We ran PBEsol on Mg2Co3As (R-3m) (remark: without LO-TO splitting) and found that its highest optical phonon frequency at Γ is 362 cm^-1. When PtFe5 (Cmmm) is calculated with PBEsol (remark: without LO-TO splitting), the highest optical phonon frequency at Γ is 303 cm^-1. When V2W2CN3 (Cmmm) is calculated with PET-OMat-S (machine-learned potential) (remark: without LO-TO splitting), the highest optical phonon frequency at Γ is 804 cm^-1. When Ca5Pd (P-62m) is calculated with r2SCAN (remark: without LO-TO splitting), the highest optical phonon frequency at Γ is 207 cm^-1. We ran r2SCAN on PbO2 (I4/m) ([110] axis strained by -4.5%, remaining dimensions unchanged) (remark: without LO-TO splitting) and found that its highest optical phonon frequency at Γ is 666 cm^-1. In the lab, unstrained PbO2 (P42/mnm) shows a highest zone-centre phonon of 653 cm⁻¹ (Raman). When Zn3Mg2Se5 (R3m) is calculated with r2SCAN (remark: without LO-TO splitting), the highest optical phonon frequency at Γ is 331 cm^-1. When TaAuF6 (P42/mcm) is calculated with SevenNet-0 (machine-learned potential) (remark: without LO-TO splitting), the highest optical phonon frequency at Γ is 671 cm^-1. When GaZn2Ir6Hf3 (Immm) is calculated with PBEsol (remark: without LO-TO splitting), the highest optical phonon frequency at Γ is 192 cm^-1. When GaLiSeS (I212121) is calculated with rev-vdW-DF2 (remark: without LO-TO splitting), the highest optical phonon frequency at Γ is 376 cm^-1. We ran PET-OMAD-S (machine-learned potential) on Mo2ZrTaP4 (Pmm2) (remark: without LO-TO splitting) and found that its highest optical phonon frequency at Γ is 420 cm^-1. When InAgSO5 (C2/c) is calculated with PBEsol (remark: without LO-TO splitting), the highest optical phonon frequency at Γ is 1063 cm^-1. When LaYPt2 (Amm2) is calculated with PET-MAD-S 1.6 (machine-learned potential) (remark: without LO-TO splitting), the highest optical phonon frequency at Γ is 146 cm^-1.